Computed values

formula & space group & system & lab value & method & remark & result \\
\hline
CdZn$_{5}$S$_{3}$Se$_{3}$ & Cm, monoclinic & -0.5% biaxial strain in the (001) plane & - & GGA-PBEsol & - & m$_{h}$* (harmonic average over directions) 0.323 mₑ; energy difference ΔE with respect to the unstrained lattice 0.423 meV atom⁻¹; average in-plane normal stress (+ tensile, − compressive) -0.506 GPa \\
Li$_{2}$Al$_{2}$Se$_{3}$Te & C2, monoclinic & - & - & GGA-PBE & - & average nearest-neighbor distance at the 4-coordinate Li site 2.637 Å \\
zinc-blende InP & F$\bar{4}$3m, cubic & -2.25% uniaxial strain along [110], other dimensions held & unstrained InP (F-43m): band gap 1.35 eV (300 K) & HSE06@PBE & - & calculated energy gap 1.36 eV \\
Si$_{3}$GeN$_{4}$SeO & P1, triclinic & -0.75% biaxial strain in the (100) plane & - & GGA-PBE & - & average electron effective mass 0.70 mₑ \\
Fe$_{2}$Co$_{3}$Pt$_{3}$ & Fmmm, orthorhombic & - & - & r²SCAN & - & volume per atom 13.1 Å³/atom \\
BiSbTe$_{3}$ & - & 2D sheet, -1.5% biaxial strain in its plane & - & HSE06@PBE & - & EA 3.82 eV \\
Mg$_{2}$CdZnO$_{4}$ & Pm, monoclinic & - & - & PBE0@PBE & - & calculated E$_{g}$^dir 3.509 eV \\
FePt & R-3m & - & FePt (P4/mmm): saturation moment per atom 1.7 μB (magnetization) & GGA-PBEsol & - & total magnetic moment per atom 1.58 μB/atom \\
W$_{3}$S$_{5}$Se & Cm, monoclinic & +1% biaxial strain in the (001) plane & - & GFN1-xTB (tight binding) & - & volume per atom 17.5 Å³/atom \\
rutile-type CrO$_{2}$ & - & +1.5% uniaxial strain along [001], other dimensions held & - & GGA-PBEsol & - & electronic density of states near the Fermi level (within about 0.2 eV) 0.246 states/eV per atom; DOS spin polarization near E$_{F}$ 100 %; largest local magnetic moment (spin contribution) 1.732 μB; energy difference ΔE with respect to the unstrained lattice 2.997 meV atom⁻¹; tension-positive uniaxial stress 7.180 GPa \\
LaNiIn$_{2}$ & Cmmm, orthorhombic & - & - & GGA-PBEsol & - & longest In–X distance (X = first-shell neighbor) 2.797 Å \\
cubic perovskite MgZrO$_{3}$ & - & - & - & revPBE & doubtful & m$_{h}$* (harmonic average over directions) 1.637 mₑ \\
fcc Pt & - & - & bulk modulus 280 GPa (polycrystal, annealed, commercial purity) & GGA-PBEsol & - & bulk elastic modulus 285 GPa \\
GeSb$_{2}$S$_{4}$ & - & 2D sheet & - & PET-MAD-S 1.6 (machine-learned potential) & doubtful: it includes the strain energy of another functional's geometry & E$_{f}$ -0.19 eV per atom \\
RbBe$_{2}$BO$_{3}$F$_{2}$ & R32, rhombohedral & -3% uniaxial strain along [0001] & - & LDA & - & average electron effective mass 0.54 mₑ \\
Na$_{3}$V$_{6}$N$_{11}$ & P4bm, tetragonal & +3.6% biaxial strain in the (100) plane & - & GGA-PBEsol & - & average electron effective mass 1.61 mₑ \\